r2SCAN+U predicts that K2TiF6 (space group P-3m1) has a volume of 14.4 Å³ per atom. When it is measured, the volume is 14.63 Å³/atom (diffraction).
r2SCAN+rVV10 gives Sr2TiSiO6 (space group P21/c, No. 14) a volume of 13.3 Å³ per atom.
r2SCAN+rVV10 gives ZrRuP2 (space group Pnma) a formation energy of -0.87 eV per atom.
DFT-r2SCAN gives Ir4B (space group R-3m, No. 166) a volume of 12.8 Å³ per atom.
DFT-r2SCAN predicts that CaRuO4 (space group Pbcn, No. 60) has a volume of 13.1 Å³ per atom.
PBEsol+DMFT at 600 K gives FeThN2 (space group P4/mmm, No. 123) a magnetic ions' share of the states at the poorer edge of the gap by DMFT, taken as 0 if there is no gap or a wide band sets it of 0.00 %.
r2SCAN+rVV10 predicts that manganese disulfide (MnS2) (space group R-3m, No. 166) has a gain of the lowest order found, collinear or not, over the try's own of 1.6 meV per magnetic atom, a gain of a non-collinear order with the crystal held of 3.4 meV per magnetic atom, an angle between the nearest spins that lie on no one line of 60 °, a gain of a non-collinear order over the lowest collinear one of 0.5 meV per magnetic atom, a gain of a non-coplanar order over the lowest flat or collinear one of 0.0 meV per magnetic atom and a lead of the lowest order, collinear or not, over parallel spins of 7 meV per magnetic atom.
DFT-r2SCAN predicts that Li2MoTe3 (space group C2/m, No. 12) has a largest atomic moment of 1.31 μB, a magnetisation of 0.00 T, a size of the spin polarisation at Fermi level of 0.00 % and a lead of parallel spins over the best other order of -15 meV per magnetic atom.
DFT-r2SCAN predicts that CuMn2Te2 (space group P4mm, No. 99) has a volume of 22.3 Å³ per atom.
r2SCAN+U gives AgTiF6 (space group C2) a theoretical band gap of 0.27 eV.
DFT-r2SCAN gives Cu3ZrO5 (space group P-1, No. 2) a largest atomic moment of 0.60 μB, a magnetisation of 0.00 T and a lead of parallel spins over the best other order of -53 meV per magnetic atom.
DFT-r2SCAN predicts that Mn2Pd3S6 (space group Im-3m, No. 229) has a largest atomic moment of 3.83 μB, a magnetisation of 0.40 T, a size of the spin polarisation at Fermi level of 97 % and a lead of parallel spins over the best other order of 127.3 meV per magnetic atom.
r2SCAN+rVV10 predicts that the (102) facet of HgCdGeSiP4 (space group I-4, No. 82) has a surface energy of 0.89 J/m².
DFT-r2SCAN predicts that rutile manganese difluoride has a shear modulus of 29 GPa and a Young's modulus of 79 GPa. In the lab, it shows a shear modulus of 30.8 GPa (rutile, 298 K, Hill average from single-crystal elastic constants, ultrasonic pulse).
DFT-r2SCAN gives Mn2TiSe4 (space group Cmmm, No. 65) a lead of the best altermagnetic order over the best other of -2.7 meV per magnetic atom.
DFT-r2SCAN predicts that Zr3MoN5 (space group Cmcm, No. 63) has a magnetic moment of 0.00 μB per atom.